Computed values

Q: What does DFT-r2SCAN give for monoclinic YMoN3(010) (C2/c, no. 15)?
A: The ionization potential is 5.84 eV.

Task: estimate the DD-r2SCANH with spin-orbit coupling result for orthorhombic LiScGeO4 (Pnma, no. 62).
Answer: minimum direct energy gap less the fundamental gap with the dielectric-dependent hybrid DD-r²SCANH 0.00 eV

Task: estimate the r2SCAN+rVV10 result for orthorhombic InAsO3 (Pnma, no. 62).
Answer: crystal density 6.37 g cm⁻³, E_compound − E_competing phases 23 meV atom⁻¹ and cohesive energy of the solid 4.41 eV/atom

Task: estimate the RPBE result for tetragonal Ta2RhH2(103) (I4/mmm, no. 139).
Answer: RPBE adsorption energy of N -1.67 eV

Task: estimate the DFT-r2SCAN result for orthorhombic Sc6Ni2Ge(110) (Immm, no. 71) (treated as non-magnetic).
Answer: workfunction 3.73 eV

Task: estimate the PBE0 result for Sr2La2O5 (Cmcm).
Answer: PBE0 band gap 5.23 eV

Task: estimate the DFT-r2SCAN result for interstitial C in MnFe6Co5 (Cmmm).
Answer: binding energy of a single interstitial C atom -1.10 eV, relaxation volume Ω_rel of an interstitial carbon atom 5.4 Å3 and net cell magnetic moment change ΔM for one added C atom -1.66 μB

Task: estimate the derived from a search for surface states (r2SCAN) result for orthorhombic Y3AlO6 (Cmc2_1, no. 36).
Answer: fraction of the bulk semilocal band gap retained at the surface 78 %

Task: estimate the DFT-r2SCAN result for rhombohedral Ba2YBiO6 (R-3, no. 148).
Answer: average volume per atom 15.9 A^3/atom
Measurements on Ba2YBiO6 (Fm-3m) find a volume of 15.73 Å³/atom (diffraction).

Q: What does r2SCAN+rVV10, against HSE06's band edges give for interstitial H in rhombohedral BiSb3Te6 (R-3m, no. 166)?
A: The ionisation energy of the defect's deepest level with respect to the closer band edge is 0.12 eV, the donor energy level below the bottom of the conduction band is 0.12 eV, the energy of the defect's acceptor level (E_VBM = 0) is 0.40 eV and the formation energy of H_i⁺ at the VBM is 1.42 eV.

Q: What does a hybrid's calculation of manganese's light (HSE06 ΔSCF on r2SCAN+U's structure, scaled to measurement) give for monoclinic Rb2Zn3F8 (C2/m, no. 12)?
A: The Mn²⁺ photoluminescence (PL) energy is 2.044 eV.

Task: estimate the r2SCAN+rVV10 result for trigonal Ca3Cu2Sn2P4 (P-3m1, no. 164).
Answer: net magnetization 0.00 Bohr magnetons per atom

Task: estimate the DFT-r2SCAN result for the (1-20) surface of BaHf7IrO16 (P1).
Answer: surface formation energy 1.11 J m-2

Task: estimate the DFT-r2SCAN result for tetragonal LaZn11 (I4_1/amd, no. 141).
Answer: shear modulus G 57 GPa and modulus of elasticity 142 GPa

Q: What does r2SCAN+rVV10 give for tetragonal BaSc2O2 (I4/mmm, no. 139)?
A: The crystal density is 3.56 g cm⁻³, the E_compound − E_competing phases is 154 meV atom⁻¹, the cohesive energy of the solid is 5.73 eV/atom and the DOS(EF) is 0.34 per eV per atom.

Task: estimate the RPBE result for the (0001) surface of SnSb3 (R-3m) (remark: relaxed again to a volume 9% larger than its try's).
Answer: RPBE adsorption energy of O 1.10 eV